{"formula": "gallium aluminum phosphide GaAl₂P₃", "sg": "No. 44", "case": "(0 1 0)-oriented surface, 5.8 Å thin film", "xc": "MACE-MPA-0+D3(BJ) (machine-learned potential)", "surface formation energy [J/m²]": 1.1}
{"formula": "intermetallic TaW₅Mo₂", "sg": "No. 6", "case": "point defect Bi_W (next to 2 Mo and 6 W), substitution level 1/20", "xc": "PBEsol", "substitution energy E_sub [eV]": 3.2}
{"formula": "tetrataenite (FeNi)", "xc": "PBE", "atomic volume [Å³/atom]": 11, "measured": "volume = 11.49 Å³/atom (diffraction)"}
{"formula": "sodium lithium sulfide NaLiS₂", "sg": "No. 156", "case": "point defect V_Li⁰ (site 2 of 4), supercell size: 48 atoms", "xc": "PBE", "mean radial displacement of the defect's first coordination shell (positive outward) [angstrom]": 0.140, "greatest distance moved by any host atom [angstrom]": 0.203}
{"formula": "(11-20)-oriented intermetallic NiCu surface", "sg": "No. 187", "case": "7.4 Å thin film", "xc": "PET-OMat-S (machine-learned potential)", "surface formation energy [J/m²]": 2.1}
{"formula": "(1 0 0)-oriented rutile GeO₂ surface", "case": "8.9 Å thin film", "xc": "PET-OMat-S (machine-learned potential)", "surface formation energy [J/m²]": 0.8}
{"formula": "zinc cadmium chloride Zn₃CdCl₈", "sg": "No. 166", "case": "point defect V_Cl⁰ (next to 1 Cd and 2 Zn), 24-atom supercell, referenced to the pure elements", "xc": "r²SCAN+D3(BJ)", "defect formation enthalpy ΔH_f [eV]": 3.6}
{"formula": "1T-HfS₂", "sg": "No. 164", "case": "nanosheet, number of layers: 2", "xc": "LDA", "calculated band gap [eV]": 0.9, "measured": "bulk HfS2 (P-3m1): band gap = 1.96 eV (indirect)"}